Calculated properties

| formula | symmetry | case | method | remark | result | expt. |
|---|---|---|---|---|---|---|
| Au1 Mg1 Sb1 | P6$_3$/mmc, hexagonal | - | revTPSS | - | electronic density of states near the Fermi level (within about 0.2 eV) 0.245 states/eV per atom | - |
| Cu3 In1 | Fm-3m, cubic | - | PBEsol+SOC | - | volume per atom 13.6 A^3/atom | - |
| ordered Cd$_{0.25}$Hg$_{0.25}$Zn$_{0.5}$S | Pm, monoclinic | on the lattice of CdHgZn2Se4 | DFT (PBEsol) | - | B$_0$ 33 GPa | - |
| Cr1 Fe5 In2 | I4/mmm, tetragonal | - | DFT (PBEsol) | - | second-order elastic constant C$_{13}$ 136.1 GPa; second-order elastic constant C$_{33}$ 217.2 GPa; second-order elastic constant C$_{44}$ 97.48 GPa; largest single-site spin moment (m$_{max}$) 2.339 μ_B; isotropic Poisson ratio (VRH) 0.312; longitudinal sound velocity v$_l$ (polycrystalline) 4.893 km/s | - |
| O3 Sr1 Zr1 | Cmcm, orthorhombic | +3.6% shear strain between [100] and [001] | DFT (PBEsol) | doubtful | reciprocal of the direction-averaged inverse hole effective mass 1.859 m_0 | - |
| MnFe2In3 | P4/mmm | - | PET-OMat-S (machine-learned potential) | not the ground state; without LO-TO splitting | top zone-centre optical mode 207 cm^-1 | - |
| Pt1 Si1 Zr1 | Pnma, orthorhombic | +1.2% uniaxial strain along [100] | DFT (PBEsol) | - | strain-induced change in total energy 1.644 meV per atom; uniaxial stress (tension positive) 2.731 GPa | - |
| Bi1 P1 S6 Sn1 | R3, rhombohedral | +1.5% biaxial strain in the (0001) plane | r2SCAN+D3(BJ) | - | volume per atom 22.1 A^3/atom | - |
| hexagonal HfB$_2$ | - | - | MACE-MPA-0 (machine-learned potential) | - | volume per atom 10.0 A^3/atom | volume = 9.90 Å³/atom (diffraction) |
| Pd3Al | I4/mmm | - | HSE06 hybrid DFT | doubtful: it includes the strain energy of another functional's geometry | heat of formation -0.77 eV per atom | - |
| AlB2-type TaB2 | P6/mmm | - | r2SCAN meta-GGA | - | Debye temperature derived from elastic moduli 642.5 K | Debye temperature = 545 K |
| ordered Ga$_{0.5}$Al$_{0.5}$P$_{0.25}$As$_{0.75}$ | P3m1, trigonal | +1% uniaxial strain along [0001] | LC-ωPBE | - | theoretical E$_{gap}$ 6.15 eV | - |